DFT results

- Al₅InP₃As₃ (space group P1): PET-OMAD-S (machine-learned potential) atomic volume 22.4 Å3/atom
- VMoN₂ (space group P6̄m2): DFT-PBEsol atomic volume 9.1 Å3/atom
- AuNiPdSn (space group P3m1): WC atomic volume 17.9 Å3/atom
- CdTeMoO6 (space group P-421m): PBE+D3(BJ) atomic volume 14.2 Å3/atom [observed: volume = 14.05 Å³/atom (diffraction)]
- AlGa3As4 (space group Pm-3m): DFT-PBE atomic volume 19.4 Å3/atom
- AlB2N3 (space group I-4m2): MACE-MPA-0 (machine-learned potential) atomic volume 7.4 Å3/atom
- Ni₆MoSi₆ (space group P6/mmm): DFT-PBE atomic volume 11.9 Å3/atom
- W3MoS4O4 (space group Cm): PBE+D3(BJ) atomic volume 14.7 Å3/atom
- Li2CdZnP2 (space group R3m): MACE-MPA-0 (machine-learned potential) atomic volume 17.5 Å3/atom
- TeSe₅ (space group P1): DFT-PBEsol atomic volume 25.1 Å3/atom
- rock salt InN (space group Fm3̄m): DFT-r2SCAN atomic volume 12.7 Å3/atom [observed: InN (P63mc): volume = 15.39 Å³/atom (diffraction)]
- InAs: r2SCAN+D4 atomic volume 28.2 Å3/atom [observed: volume = 27.79 Å³/atom (diffraction)]